Simulation summary

r2SCAN meta-GGA predicts that Ba3P2F4 (P2/c) has a mean atomic volume of 23.4 Å3/atom.

In experiments on VMnCoGa (alloy, Fm-3m), the saturation moment per atom is 0.0925 μB (5 K, magnetization). r2SCAN meta-GGA gives VMnCoGa (F-43m) a total magnetic moment per atom of 0.00 μ_B/atom.

r2SCAN meta-GGA gives Be2GeON2 (I-4m2) a computed bandgap of 4.64 eV.

r2SCAN meta-GGA gives the (010) facet of Ti5Mn8 (Cm) a WF of 4.01 eV.

r2SCAN+rVV10 gives SiSb4 (R-3) a formation energy per atom of 0.08 eV atom⁻¹.

r2SCAN+U predicts that ZrV2O6 (Cm) has a mass density of 4.72 g/cm³ and an E_compound − E_competing phases of 63 meV atom⁻¹.

r2SCAN meta-GGA gives Mn3IrSn (P213) a maximum on-site magnetic moment of 3.98 Bohr magnetons, a saturation magnetic polarisation Js of 0.00 T, an absolute spin polarisation at the Fermi level of 0.00 % and a lowest energy among non-FM spin configurations, referenced to FM of -16 meV per magnetic atom.

rev-vdW-DF2 gives LiTiSCl3 (P-31m) a mean atomic volume of 20.3 Å3/atom.